Simulation summary

With HSE06, we obtain for the (11-20) surface of Al2PAs (P3m1) (9.9 Å film) a calculated E_g of 2.36 eV.
Calculations on NaBiS₂ (I4₁/amd) with LDA yield a length of lattice vector a of 5.576 Å, a c-axis lattice parameter of 11.44 Å, a density ρ of 5.530 g/cc, an average nearest-neighbor distance of 2.783 Å and a mean nearest-neighbour (NN) distance of sulfur for a coordination number of 6 of 2.813 Å.
With MACE-MPA-0 (machine-learned potential), we obtain for a neutral P-on-W antisite in WP (P-6m2) (36-atom cell, W-rich) an E_f of 2.73 eV.
Calculations on Se-site Cl (6-fold site) in GeSb₂Se₂Te₂ (R3m) (1 in 8) with r2SCAN+rVV10 yield a calculated energy of the lowest unoccupied state relative to the highest occupied state of 0.000 eV.
Calculations on Sn substituting for Ga in Sc2GaAlO6 (R3) (1 in 4) with r2SCAN yield a length of lattice vector a of 5.155 Å, a c-axis lattice parameter of 13.77 Å, a mean distance between the dopant and its 6 nearest neighbours of 2.190 Å and a change in cell volume per atom of 2.312 %.
With r2SCAN+D3(BJ), we obtain for a sheet of Zr2TiSnN4Cl4 (Fmm2) (3 layers) a calculated E_g of 1.73 eV.
With HSE06, we obtain for a neutral Br vacancy in rock-salt RbBr (Fm-3m) (32-atom cell) (remark: doubtful) a net spin magnetization integrated over the cell of 1 Bohr magnetons.
Calculations on MnFe₂ (P3̄m1) with MACE-MPA-0 (machine-learned potential) yield a softest optical mode frequency at q = 0 (negative if unstable) of 127.6 1/cm.
With PET-OMAD-S+D3(BJ) (machine-learned potential), we obtain for Cd₂PI (P3m1) a volume of 29.4 Å³ per atom.
Calculations on a free-standing 2D crystal of beta-ZrNBr (3 layers) with PBE+D3(BJ) yield a m_h* (harmonic average over directions) of 3.394 m₀.
With SevenNet-0 (machine-learned potential), we obtain for MgZn₃Cd₂O₆ (Cm) a polycrystalline shear wave velocity of 2.413 km/s and an elastic Debye temperature θ_D of 338.2 K.
Calculations on Ba₁₀InAl₁₀Bi (Pmm2) with MACE-MPA-0 (machine-learned potential) yield a shear modulus (VRH average) of 18.22 GPa, a VRH-averaged elastic modulus E of 45.38 GPa and a ν_H of 0.246.
With PBE, we obtain for AlB₂P₃ (Cmc2₁) a calculated width of the largest electronic gap close to E_F of 1.108 eV and a calculated energy of the lowest unoccupied state relative to the highest occupied state of 1.108 eV.
With HSE06, we obtain for chalcopyrite CuGaSe₂(1 1 0) (7.8 Å film) a calculated E_g of 2.20 eV. When bulk CuGaSe2 (chalcopyrite, I-42d) is measured, the band gap is 1.65 eV (298 K).
Calculations on Be₂YNbSi₂(112̄0) (P3̄m1) (5.6 Å film) with PBE yield a calculated E_g of 0.00 eV.
Calculations on the (11-20) surface of alpha-NiS (P63/mmc) (3.4 Å film) with LDA yield a DOS near E_F (about ±0.4 eV) of 1.054 states/eV per atom.
With SevenNet-l3i5 (machine-learned potential), we obtain for a neutral H interstitial in ordered Ga₀.₄Al₀.₆ (Immm) (35-atom cell, Al-rich) (remark: doubtful: it relaxed to a cell whose proportions differ from the given one's by over 8%) an E_f of 0.15 eV.
Calculations on YTaO₄ (P2₁) with PBE yield a calculated E_g of 3.16 eV. As measured, YTaO4 (phase not stated) has an optical gap of 5.2 eV (luminescence excitation spectrum).
With r2SCAN, we obtain for orthorhombic Bi₂Se₃(1 0 0) (Pnma) (11.7 Å film) a calculated E_g of 1.28 eV. Experiment gives bulk Bi2Se3 (rhombohedral, R-3m) a band gap of 0.3 eV (single crystal).
With PBE+D3(BJ), we obtain for a free-standing 2D crystal of BiSbSeTe₂ (R3m) (2 layers) (remark: doubtful) an ionisation energy of 4.83 eV.
With r2SCAN, we obtain for a free-standing 2D crystal of 1T-TiSe₂ (2 layers) a DOS near E_F (about ±0.2 eV) of 0.230 states/eV per atom.
Calculations on N-site O (next to 4 Hf and 2 Ti) in ordered Hf₀.₇₅Ti₀.₂₅N (Pm3̄m) (1 in 16) with LAK yield a DOS near E_F (about ±0.4 eV) of 0.354 states/eV per atom.
Calculations on a free-standing 2D crystal of TaSSe (P6₃mc) (1 layer) with optB86b-vdW (remark: doubtful: it includes the strain energy of another functional's geometry) yield an enthalpy of formation of -0.93 eV per atom.
With r2SCAN+rVV10, we obtain for HfTa₂Ge₆(0 0 1) (C222) (20.5 Å film) a DOS near E_F (about ±0.2 eV) of 0.433 states/eV per atom.
With LDA, we obtain for HfWO4 (P4/mmm) a DOS near E_F (about ±0.4 eV) of 0.609 states/eV per atom.
Calculations on CdSnGe₂O₇ (C2) with PBE yield a volume of 13.4 Å³ per atom.
With PBE, we obtain for K2NiF4-type Ba₂PbO₄(0 0 1) (13.4 Å film) a CBM depth below vacuum of 2.59 eV.
With PBE, we obtain for CoPtAl₂(0 1 0) (Pmc2₁) (10.3 Å film) a work function of 4.90 eV.
With HSE06, we obtain for AlIn₂GaO₆ (R3) a calculated E_g of 3.75 eV.
Calculations on CeTe (Fm3̄m) with SevenNet-0 (machine-learned potential) yield a volume of 32.4 Å³ per atom. In experiments on it, the volume is 31.95 Å³/atom (diffraction).
With PBEsol, we obtain for HfMoFe₂Sb₂ (R3m) a volume of 17.2 Å³ per atom.
With PBEsol, we obtain for Pt₂CuAl₆(101̄0) (P3̄m1) (14.3 Å film) (remark: doubtful: it includes the strain energy of another functional's geometry) a surface energy of 1.70 J/m^2.